1. rock-salt PbSe [Fm-3m]: SevenNet-0 (machine-learned potential) cell volume per atom 30.1 Å^3/atom; vs experimental value: volume 28.45 Å³/atom (120 K, diffraction)
2. Nb2Ti4CN5 [P-3m1, #164], lattice parameters set to Hf4Nb2CN5 values: PW91 theoretical band-gap energy 0.00 eV
3. orthorhombic SiS2 [Ibam, #72], at 4 GPa: revPBE+D3(BJ) hole effective mass (harmonic mean over directions) 1.040 mₑ
4. hcp Cd, at 6 GPa: DFT (LDA) cell volume per atom 19.0 Å^3/atom; vs experimental value: Cd (P63/mmc) at ambient pressure: volume 21.59 Å³/atom (diffraction)
5. HfSc2SrO6 [R32, #155]: DFT (PBEsol) cell volume per atom 12.5 Å^3/atom
6. Ti2Zr2HfN5 [R3m, #160], (0001) biaxial strain, ε = +1.6%: DFT (r2SCAN) cell volume per atom 11.2 Å^3/atom
7. Al2BiTiO6 [R32, #155]: PW91 total magnetic moment per atom 0.10 μB/atom
8. ZnIr3N [Pm-3m, #221]: PET-OMat-S (machine-learned potential) (remark: without LO-TO splitting) highest Γ-point phonon frequency 285 cm⁻¹
9. Sn6Mn4Sm [C2, #5]: DFT (PBE) a-axis lattice constant 11.82 angstrom, unit-cell edge length b 6.893 angstrom, cell length c 6.881 angstrom, conventional unit-cell parameter β 125.4 deg
10. PtNi2Co [P2/m, #10]: DFT (LDA) D(E) averaged from about 0.2 eV below to about 0.2 eV above EF 1.403 states/eV per atom, average Fermi velocity 2.570 10⁵ m/s, spin polarization near the Fermi level -65.57 %, largest local magnetic moment (spin contribution) 1.639 Bohr magnetons
11. Lu2Si2O7 [Fd-3m], +1% uniaxial strain along [110]: MS2 (remark: doubtful: the k-points may have missed a band edge, or a crossing of bands) CBM effective mass 1.77 mₑ
12. FeLiS2 [P-3m1, #164]: DFT (PBEsol) cell volume per atom 13.9 Å^3/atom
13. Cu2InGaTe4 [I-4]: PET-MAD-S 1.6+D3(BJ) (machine-learned potential) cell volume per atom 28.3 Å^3/atom
14. Al2ScYN4 [R-3m, #166]: DFT (r2SCAN) cell volume per atom 10.6 Å^3/atom
15. alpha-Sn [Fd-3m, #227]: PET-MAD-S 1.6 (machine-learned potential) bulk modulus K 38 GPa; vs experimental value: bulk modulus 43 GPa (diamond cubic (alpha))
16. Pd [Fm-3m], -2% biaxial strain in the (001) plane: DFT (PBE) cell volume per atom 15.3 Å^3/atom; vs experimental value: unstrained Pd (Fm-3m): volume 14.71 Å³/atom (diffraction)
17. PbGe [P6_3/mmc, #194], at 4.5 GPa: DFT (r2SCAN) cell volume per atom 24.6 Å^3/atom
18. Ti2CS2 [I4/mmm, #139]: DFT (PBEsol) (remark: doubtful) D(E) averaged from about 0.2 eV below to about 0.2 eV above EF 0.268 states/eV per atom
19. AgMo3 [P2/m, #10]: EAM (force field) Voigt–Reuss–Hill shear modulus 88.56 GPa, Young's modulus (Voigt–Reuss–Hill average) 229.3 GPa, polycrystalline Poisson's ratio ν (Hill average) 0.294, longitudinal sound velocity vl (polycrystalline) 5.508 km/s, shear sound speed (polycrystalline) 2.974 km/s, elastic Debye temperature θD 388.9 K
20. Ca2H3NO6 [P-62m, #189]: DFT (r2SCAN) (remark: doubtful: the cell is unstable against strain in DFT) bulk modulus K 72 GPa
21. Pb2Se2VO8Cl [P2_1, #4], at 6 GPa: hybrid DFT (HSE06) theoretical band-gap energy 2.03 eV; vs experimental value: Pb2Se2VO8Cl (monoclinic) at ambient pressure: band gap 2.41 eV
22. MnPdF4 [Cmmm], spins ferromagnetic: DFT (PBEsol) largest local magnetic moment (spin contribution) 3.670 Bohr magnetons
23. SnCdRh2 [Fm-3m, #225], lattice parameters set to Rh2CuSn values: WC D(E) averaged from about 0.2 eV below to about 0.2 eV above EF 0.548 states/eV per atom, average Fermi velocity 4.098 10⁵ m/s
24. AlGa2P2Sb [Imm2, #44], (001) biaxial strain, ε = -2.25%: DFT (PBE) cell volume per atom 23.1 Å^3/atom
25. Ga4In2Se3S3, sheet, εxx = +6%, other strain components zero, x ∥ shortest lattice vector: DFT (PBE) (remark: doubtful) ionization potential (IP) 5.87 eV
26. AlSc2N3 [Immm, #71], (001) biaxial strain, ε = +1%: DFT (PBE) hole effective mass (harmonic mean over directions) 0.408 mₑ
27. HfZrO4 [P21/c]: RPBE cell volume per atom 13.2 Å^3/atom
28. MoTi [Pm-3m, #221]: r2SCAN+rVV10 D(E) averaged from about 0.2 eV below to about 0.2 eV above EF 1.716 states/eV per atom, average Fermi velocity 4.270 10⁵ m/s
29. Ti2HfN3 [I4/mmm, #139], (100) biaxial strain, ε = +1.2%: DFT (PBEsol) cell volume per atom 10.3 Å^3/atom
30. WNiO4 [P2/c, #13], ferromagnetic (001) planes stacked antiferromagnetically: hybrid DFT (HSE06) theoretical band-gap energy 3.81 eV; vs experimental value: WNiO4 (wolframite, P2/c): band gap 2.97 eV
31. C, sheet, +3% equibiaxial in-plane strain: Tersoff (force field) ΔE vs. the undeformed cell 52.84 meV atom⁻¹, average in-plane stress (tensile positive) 9.776 N/m
32. CdI2-type PtSe2, (0001) biaxial strain, ε = +3%: r2SCAN+rVV10 D(E) averaged from about 0.2 eV below to about 0.2 eV above EF 0.212 states/eV per atom